Simulation summary

With rev-vdW-DF2, we obtain for GePb8C3 (P3m1) (biaxially strained by -1% in the (0001) plane) a density of states within about 0.4 eV of the Fermi level of 0.447 states/eV per atom and a mean in-plane stress, positive in tension of -0.929 GPa.

Calculations on ScMnPd6 (P4/mmm) with DFT-HSE06 (remark: doubtful: it includes the strain energy of another functional's geometry) yield an energy of formation of -0.76 eV/atom.

Calculations on Ga2ZnGeO6 (P4/mmm) with WC yield a density of states within about 0.2 eV of the Fermi level of 0.371 states/eV per atom.

With r²SCAN+D3(BJ), we obtain for CH4 (I-43m) (remark: doubtful) a hole mass (harmonic mean over directions) of 2.064 m_e.

With DFT-PBEsol, we obtain for Pb4SO3 (P-43m) (remark: without LO-TO splitting) a top optical phonon of 298 cm-1.

With WC, we obtain for NaCl-type KH a shear modulus (Hill average) of 11.04 GPa, a Young's modulus (Hill average) of 26.48 GPa, an elastic constant C11 of 31.39 GPa, an elastic constant C12 of 6.35 GPa and an elastic constant C44 of 10.14 GPa.

Calculations on Pd4Zr3Sb4 (I-42m) with PET-MAD-S 1.6 (machine-learned potential) yield an elastic constant C44 of 44.38 GPa, a Poisson's ratio (Hill average) of 0.333, a longitudinal speed of sound in a polycrystal of 4.423 km/s, a transverse speed of sound in a polycrystal of 2.214 km/s and an elastic Debye temperature of 259.9 K.

With AM05+SOC, we obtain for Fe7Ga (I4/mmm) a calculated band gap of 0.00 eV.

Calculations on Cr3B4 (Immm) (-0.8% strain applied along the [001] axis) with DFT-PBEsol yield a calculated band gap of 0.00 eV. When unstrained Cr3B4 (Immm) is measured, the band gap is 0 eV (metallic, no gap).

With optB88-vdW, we obtain for Hf3VSe7Te (P3m1) a density of states within about 0.4 eV of the Fermi level of 0.298 states/eV per atom, a spin polarisation near the Fermi level of 56.24 % and a largest spin moment on one atom of 1.478 μB.

Calculations on Al4Se4TeS (Pmm2) with M05-2X yield a calculated band gap of 5.60 eV.

With HSEsol, we obtain for anti-CdI2-type Ta2C (biaxially strained by -4.5% in the (10-10) plane) a calculated band gap of 0.00 eV. When unstrained Ta2C (P-3m1) is measured, the band gap is 0 eV (a metal, no gap).

Calculations on Al2TiO5 (Pnnm) (at 5 GPa) with MS2 (remark: doubtful) yield a hole mass (harmonic mean over directions) of 3.589 m_e.

Calculations on Pb4SSe2Te (Fmmm) with DFT-HSE06 yield a median energy of the optical transitions of 2.905 eV.

Calculations on RuTiSc (P-62m) with r²SCAN+rVV10 yield a density of states within about 0.2 eV of the Fermi level of 1.109 states/eV per atom.

Calculations on FeSnPb (Ima2) with DFT-r2SCAN yield a calculated band gap of 0.00 eV.

Calculations on KNbO3 (Pm-3m) (-1% uniaxial strain along [001]) with DFT-HSE06 yield a density of 4.772 g/cm³, a mean distance to the nearest neighbour of 2.146 Å, a shortest distance from O to its first shell of neighbours of 1.970 Å, a longest distance from O to its first shell of neighbours of 1.993 Å and a mean transverse strain of 0.169 %. Experimentally, unstrained KNbO3 (cubic perovskite, Pm-3m) has a density of 4.634 g/cm³ (calculated from crystal structure).

With HSE06+D3, we obtain for C2H2Cl4 (P2_1/c) a volume of 18.9 Å³/atom. In the lab, C2H2Cl4 (P21/c) shows a volume of 18.25 Å³/atom (150 K, diffraction).

Calculations on Mg2Hg2S3Te (Cm) with TM (remark: doubtful: it includes the strain energy of another functional's geometry) yield an energy of formation of -0.65 eV/atom.

Calculations on post-perovskite Fe2O3 with PBEsol+DMFT yield a largest lasting moment of a d shell in the paramagnet of 4.743 μB and a largest instantaneous moment of a d shell of 4.767 μB.

Calculations on InGa2PAs2 (Imm2) with DFT-PBEsol yield a hole mass (harmonic mean over directions) of 0.083 m_e.

Calculations on V5CuC2 (Immm) with DFT-HSE06 yield an energy of formation of -0.40 eV/atom.

Calculations on Sc3SiS2 (Immm) (biaxially strained by -1% in the (001) plane) with DFT-r2SCAN yield a calculated band gap of 0.00 eV.

With PBEsol+DMFT, we obtain for Ir3PdGe2 (P-6m2) a largest lasting moment of a d shell in the paramagnet of 0.018 μB, a largest instantaneous moment of a d shell of 0.788 μB and a mass enhancement of the quasiparticles of 1.003.